Calculated properties

formula; space group; case; theory; remark; result; measured
InSbTe3; Cc; -; PET-OMAD-S (machine-learned potential); -; energy of formation -0.10 eV/atom; -
copper monofluoride; #186; -; DFT-PBEsol; -; volume 11.2 Å³/atom; -
CdAlGaS4; #3; +1% uniaxial strain along [100]; HSE06@PBE; -; computed band gap 3.37 eV; -
GeSi2; #8; +1.5% biaxial strain in the (001) plane; Tersoff (force field); -; volume 21.2 Å³/atom; -
ordered In0.5Ga1.5O3; #8; +1% biaxial strain in the (010) plane, other dimensions held; DFT-PBE; -; computed band gap 1.69 eV; In0.5Ga1.5O3 (alloy): band gap = 4.55 eV (film)
TiPt2PdSi4; #6; -1.5% biaxial strain in the (001) plane; DFT (LDA); -; "density of states within about 0.2 eV of the Fermi level 0.581 states/eV per atom; energy relative to the unstrained cell 5.405 meV/atom; mean in-plane stress, positive in tension -3.991 GPa"; -
InBN2; #187; -; rev-vdW-DF2; -; volume 14.5 Å³/atom; -
ordered Si0.25Ge0.75C; #215; +1% uniaxial strain along [001]; AM05; -; hole mass (harmonic mean over directions) 0.477 m_e; -
Co3Pd2; #139; no spin; SCAN; -; density of states within about 0.4 eV of the Fermi level 2.109 states/eV per atom; -
Lu2Sc3N5; Immm; -; DFT-PBE; doubtful: it includes the strain energy of another functional's geometry; energy of formation -1.92 eV/atom; -
CuPt-ordered InGaAs2; R3m; -; DFT-PBEsol; without LO-TO splitting; top optical phonon 246 cm-1; -
ordered In0.75Al0.25N; #6; +1.5% biaxial strain in the (001) plane; PET-OMAD-S (machine-learned potential); -; "energy relative to the unstrained cell 4.858 meV/atom; mean in-plane stress, positive in tension 3.635 GPa"; -
Pd2TeSe3; Pc; -4.5% biaxial strain in the (001) plane, other dimensions held; rev-vdW-DF2; -; computed band gap 0.00 eV; -
PdSTe; #156; -; LDA (VWN); -; computed band gap 0.00 eV; -
ordered Hf0.25Ti0.75Si; #6; -4.5% uniaxial strain along [100], other dimensions held; DFT-PBEsol; doubtful; energy relative to the unstrained cell 34.34 meV/atom; -
hexagonal diamond Sn; P63/mmc; -; DFT-PBEsol; -; "elastic constant C44 18.53 GPa; Poisson's ratio (Hill average) 0.272; Vickers hardness (empirical estimate) 3.432 GPa; longitudinal speed of sound in a polycrystal 3.583 km/s; transverse speed of sound in a polycrystal 2.004 km/s; elastic Debye temperature 203.4 K"; "Sn (I41/amd): Poisson's ratio = 0.36, Vickers hardness = 5 kgf/mm², or 0.049 GPa, longitudinal speed of sound = 3320 m/s (298 K, rolled), transverse speed of sound = 1.67 km/s (298 K); Sn (white, I41/amd): Debye temperature = 195 K"
ordered Hf0.25Ti0.75; #123; +4.5% shear strain between [110] and [001]; DFT-PBE; -; lowest optical phonon at the zone centre (negative if imaginary) 95.14 cm⁻¹; -
Sr2ZrVO6; #123; -; DFT-r2SCAN; -; net moment 0.10 μB/atom; -
ZnTi2P2Cl2; #8; -; DFT-PBEsol; -; mean distance from the Zn site to its 5 nearest neighbours 2.423 Å; -
rutile tin(IV) oxide; #136; +1.5% uniaxial strain along [001]; DFT-PBE; without LO-TO splitting; top optical phonon 718 cm-1; unstrained SnO2 (rutile, P42/mnm): highest zone-centre phonon = 779.5 cm⁻¹ (powder, 80 K, Raman spectroscopy)
ordered In0.75Ga0.25Se0.5S0.5; #156; at 1.5 GPa; PET-MAD-S 1.6+D3(BJ) (machine-learned potential); -; lowest optical phonon at the zone centre (negative if imaginary) 24.79 cm⁻¹; -
ZnSn3O4; #99; at 6 GPa; PBE+D3(BJ); -; volume 14.8 Å³/atom; -
antimony sesquioxide; -; ultrathin sheet; DFT-HSE06; -; computed band gap 4.65 eV; -
ordered InP0.5As0.25Sb0.25; #115; -; DFT-r2SCAN; -; volume 28.6 Å³/atom; -